Computed values

Cd$_3$HgMn$_2$Te$_6$ (space group P3m1), on the lattice of Cd3HgZn2Te6; CAM-B3LYP; magnetic moment 0.83 Bohr magnetons per atom
TmBi$_2$O$_4$Br (space group P4/mmm), +1.5% biaxial strain in the (001) plane; PBEsol+U+SOC; magnetic moment 0.17 Bohr magnetons per atom
Ba$_2$SrRuO$_6$ (space group I4/m), -1.5% biaxial strain in the (001) plane; PBEsol+SOC (remark: not the ground state); magnetic moment 0.20 Bohr magnetons per atom
CrAu$_4$ (space group C2/m), +3% biaxial strain in the (001) plane; PBEsol+SOC; magnetic moment 0.00 Bohr magnetons per atom
pyrochlore Lu$_2$V$_2$O$_7$, at 9 GPa; PBEsol; magnetic moment 0.18 Bohr magnetons per atom [experiment: Lu2V2O7 (Fd-3m): net moment = 0.176 μB/atom (at 5 K, by magnetisation measurements, on a polycrystal)]
MgMoBr$_6$ (space group R-3); r²SCAN; magnetic moment 0.25 Bohr magnetons per atom
ZrIrCoAl (space group F-43m), -1.2% biaxial strain in the (001) plane; SCAN; magnetic moment 0.25 Bohr magnetons per atom
CrCuTe$_4$ (space group P2/m), on the lattice of CrAuTe4; PBEsol; magnetic moment 0.44 Bohr magnetons per atom